DFT results

Formula; Space group; Method; Remark; Result; observed
W2Co2Rb4N7; P-1, #2; r2SCAN; -; "largest atomic moment 2.36 μB; magnetisation 0.04 T; lead of parallel spins over the best other order -97 meV per magnetic atom"; -
Pd2Mn3Ge4; Pm, #6; r2SCAN; -; "largest atomic moment 4.10 μB; magnetisation 0.00 T; size of the spin polarisation at Fermi level 0.00 %; lead of parallel spins over the best other order -6.5 meV per magnetic atom"; -
Mg3Cu8GdSi4PTe3Se12; Pm, #6; HSEsol; -; "largest atomic moment 7.00 μB; magnetisation 0.00 T; lead of parallel spins over the best other order -2 meV per magnetic atom"; -
GaRh12Co3; Im-3m, #229; r2SCAN; -; "largest atomic moment 2.25 μB; magnetisation 0.60 T; size of the spin polarisation at Fermi level 36 %; lead of parallel spins over the best other order 91 meV per magnetic atom"; -
Sr2FeHfO6; C2/m; r2SCAN+rVV10; -; "largest atomic moment 3.19 μB; magnetisation 0.00 T; lead of parallel spins over the best other order -18 meV per magnetic atom"; -
TiVRu2; Fm-3m; r2SCAN; -; "largest atomic moment 0.67 μB; magnetisation 0.00 T; size of the spin polarisation at Fermi level 0.00 %; lead of parallel spins over the best other order -12 meV per magnetic atom"; -
MoNbO4; P2/c, #13; r2SCAN; -; "largest atomic moment 1.47 μB; magnetisation 0.00 T; lead of parallel spins over the best other order -157.4 meV per magnetic atom"; -
AlFeSi4O11; P1, #1; r2SCAN+U; -; "largest atomic moment 3.70 μB; magnetisation 0.00 T; lead of parallel spins over the best other order -4 meV per magnetic atom"; -
Nb2Ta3O11ClF; Cmcm, #63; r2SCAN+D4; the magnetic order is undecided; "largest atomic moment 0.28 μB; magnetisation 0.03 T; size of the spin polarisation at Fermi level 39 %; lead of parallel spins over the best other order 0.0 meV per magnetic atom"; -
Ag12Cd12Ga11CmTe36; Cm, #8; r2SCAN+rVV10; the magnetic order is undecided; "largest atomic moment 6.81 μB; magnetisation 0.04 T; lead of parallel spins over the best other order 0.0 meV per magnetic atom"; -
KYbP2O7·2H2O; P2_1/c, #14; r2SCAN; the magnetic order is undecided; "largest atomic moment 0.96 μB; magnetisation 0.06 T; lead of parallel spins over the best other order 0.0 meV per magnetic atom"; -
NaLa10Ni2Ru8Si8O; Amm2; r2SCAN; the magnetic order is undecided; "largest atomic moment 0.06 μB; magnetisation 0.01 T; size of the spin polarisation at Fermi level 2 %"; -
HfTaCo3Ga; Cmc21; r2SCAN; the magnetic order is undecided; "largest atomic moment 1.28 μB; magnetisation 0.00 T; size of the spin polarisation at Fermi level 0.00 %; lead of parallel spins over the best other order -24 meV per magnetic atom"; -
UMnO4; Cmmm, #65; r2SCAN+U; -; "largest atomic moment 4.13 μB; magnetisation 0.74 T; lead of parallel spins over the best other order 5 meV per magnetic atom"; -
PdCu3Si4O12; Pmma, #51; r2SCAN+U+rVV10; -; "largest atomic moment 0.74 μB; magnetisation 0.00 T; lead of parallel spins over the best other order -1 meV per magnetic atom"; -
Mo2OsSr2TlO12; C2/c, #15; r2SCAN; the magnetic order is undecided; "largest atomic moment 0.31 μB; magnetisation 0.04 T; lead of parallel spins over the best other order 0.0 meV per magnetic atom"; -
MnW3O12; P-1; r2SCAN+U; -; "largest atomic moment 2.45 μB; magnetisation 0.00 T; lead of parallel spins over the best other order -5 meV per magnetic atom"; -
Ti2TaO6; C2/m; r2SCAN+U; -; "largest atomic moment 0.34 μB; magnetisation 0.00 T; lead of parallel spins over the best other order -2 meV per magnetic atom"; -
spinel MgV2O4; Fd-3m; SCAN; the magnetic order is undecided; "largest atomic moment 1.50 μB; magnetisation 0.32 T"; ordered moment 0.47 μB (for V, the component along c, at a low temperature, by neutron diffraction, on a single crystal)
V2ScO4; Cmmm, #65; r2SCAN; -; "largest atomic moment 1.78 μB; magnetisation 0.00 T; size of the spin polarisation at Fermi level 0.00 %; lead of parallel spins over the best other order -169.1 meV per magnetic atom"; -
LaSrN3; C2/m, #12; r2SCAN; -; "largest atomic moment 0.37 μB; magnetisation 0.05 T; size of the spin polarisation at Fermi level 2 %; lead of parallel spins over the best other order -11.3 meV per magnetic atom"; -
Sn3ZnAg7GdTe4Se8; P1, #1; r2SCAN; the magnetic order is undecided; "largest atomic moment 6.99 μB; magnetisation 0.12 T; lead of parallel spins over the best other order 0.0 meV per magnetic atom"; -
CoPt2Cu; P4/mmm; r2SCAN; -; "largest atomic moment 2.23 μB; magnetisation 0.58 T; size of the spin polarisation at Fermi level 49 %; lead of parallel spins over the best other order 31 meV per magnetic atom"; -
shandite Sn2Co3S2; -; r2SCAN; the magnetic order is undecided; "largest atomic moment 0.44 μB; magnetisation 0.11 T; size of the spin polarisation at Fermi level 100 %; lead of parallel spins over the best other order 4 meV per magnetic atom"; ordered moment 0.3 μB (rhombohedral shandite, for Co, earlier transport measurements as cited), net moment 0.129 μB/atom (roughly, at 2 K, by SQUID magnetometry, on a single crystal)
AcNiO3; Pm-3m; r2SCAN; -; "largest atomic moment 1.04 μB; magnetisation 0.20 T; size of the spin polarisation at Fermi level 100 %; lead of parallel spins over the best other order 9 meV per magnetic atom"; -
CoO2; R-3m, #166; r2SCAN+U+rVV10; -; "largest atomic moment 1.04 μB; magnetisation 0.00 T; lead of parallel spins over the best other order -19 meV per magnetic atom"; -
Co3Ni2Ga; C2/m; r2SCAN; -; "largest atomic moment 2.05 μB; magnetisation 1.04 T; size of the spin polarisation at Fermi level 65 %; lead of parallel spins over the best other order 22 meV per magnetic atom"; -
Cu2TaNiTe4; Fmm2; r2SCAN+rVV10; -; "largest atomic moment 0.79 μB; magnetisation 0.06 T; size of the spin polarisation at Fermi level 93 %; lead of parallel spins over the best other order 7 meV per magnetic atom"; -
RuAgBa2O6; C2/m, #12; r2SCAN; -; "largest atomic moment 0.99 μB; magnetisation 0.00 T"; -
AlMg2Gd3Si2O12; I4_1/acd, #142; r2SCAN; the magnetic order is undecided; "largest atomic moment 6.88 μB; magnetisation 0.00 T; lead of parallel spins over the best other order -1 meV per magnetic atom"; -
SnFeZr; F-43m, #216; r2SCAN; -; "largest atomic moment 2.23 μB; magnetisation 0.35 T; size of the spin polarisation at Fermi level 8 %; lead of parallel spins over the best other order 18 meV per magnetic atom"; -
LiB26N26; P-1, #2; r2SCAN+D4; the magnetic order is undecided; "largest atomic moment 0.08 μB; magnetisation 0.03 T"; -